Compound; Symmetry; Case; observed; Method; Result
NaCl-type HfC; -; biaxial ε∥ = +1%, (001) plane; unstrained HfC (cubic, Fm-3m): density = 12.7 g/cm³; PBEsol; "calculated density 12.74 g cm⁻³; mean nearest-neighbour distance 2.294 Å; shortest C–neighbor distance in the first coordination shell 2.294 Å; longest center-to-vertex distance in the C coordination polyhedron 2.326 Å; ε⊥ (normal to the (001) plane) -0.389 %"
antifluorite Na2Se; #225; biaxial ε∥ = -2%, (110) plane; unstrained Na2Se (Fm-3m): volume = 26.31 Å³/atom (diffraction); PET-OMat-S (machine-learned potential); mean atomic volume 26.1 Å^3/atom
GaBP2; #156; -; -; SCAN; lowest Γ-point phonon frequency excluding acoustic modes (imaginary reported as negative) 118.6 cm^-1
4H-Ag; P63/mmc; started as P63/mmc; Ag (Fm-3m): plasma energy = 9.01 eV (Drude fit by eye to infrared optical constants), plasma energy = 9.2 eV (Drude fit with constant interband permittivity), plasma energy = 9.1 eV (Drude model parameter); PBEsol; "density of states within about 0.2 eV of the Fermi energy 0.270 states/eV per atom; ħω_p (directional average) 8.988 eV; ωp (basal plane) 8.992 eV; ωp ∥ c 8.979 eV; direction-averaged ρλ 8.486 10⁻¹⁶ Ω m²; ρλ figure of merit for basal-plane transport 8.315 10⁻¹⁶ Ω m²"
fcc Ir; -; -; shear modulus = 210 GPa (fcc, 293 K), Young's modulus = 530 GPa, C11 = 580 GPa (fcc, 298 K), C12 = 242 GPa (single crystal, 300 K); AM05; "density of states within about 0.2 eV of the Fermi energy 0.906 states/eV per atom; Fermi-surface average of vF 7.978 10⁵ m/s; G_VRH 249.9 GPa; Hill-averaged Young's modulus 618.0 GPa; c11 654.6 GPa; c12 259.3 GPa"
wurtzite CdSe; #186; biaxial ε∥ = -3%, (0001) plane; "unstrained CdSe (hexagonal, P63mc): thermal conductivity = 6.9 W/(m K) (single crystal, along c); unstrained CdSe (hexagonal, point group 6mm, P63mc): thermal conductivity = 6.2 W/(m K) (single crystal, in the basal plane, 293 K); unstrained CdSe (wurtzite, P63mc): thermal conductivity = 6.2 W/(m K) (single crystal)"; PET-OMat-S (machine-learned potential); "Tr(κL)/3 at room temperature 6.945 W/(m K); phonon thermal conductivity perpendicular to the c-axis at room temperature 6.024 W/(m K); κL along the c axis at room temperature 8.787 W/(m K); isotopically pure lattice thermal conductivity κ_pure at room temperature, averaged over x, y and z 7.125 W/(m K)"
InAl2PAs2; #119; +1.5% (001) biaxial strain, out-of-plane dimension fixed; -; r2SCAN; hole effective mass (harmonic mean over directions) 0.239 m_0
NaHgF2 (sodium mercury fluoride); #166; -; -; PBEsol; "density of states within about 0.2 eV of the Fermi energy 0.259 states/eV per atom; Fermi-surface average of vF 3.627 10⁵ m/s; c11 44.23 GPa; c12 27.03 GPa; c13 33.06 GPa; c33 158.7 GPa"
zincblende HgS; -; -; formation enthalpy = -53.6 kJ/mol (black, cubic); PBEsol; formation energy per atom -0.18 eV/atom
RuSe2 (ruthenium selenide); #205; -; -; PBEsol; "Hill-averaged Poisson ratio 0.237; polycrystalline P-wave velocity 5.996 km/s; transverse acoustic velocity vT in polycrystalline form 3.520 km/s; Debye temperature from elastic constants 449.3 K"
B2 RuAl; Pm-3m; -; bulk modulus = 208 GPa (polycrystal, experimental column of Table 8); PBE; compression modulus 205 GPa
A15 V3Ir; -; -; volume = 13.70 Å³/atom (diffraction); LDA; mean atomic volume 12.9 Å^3/atom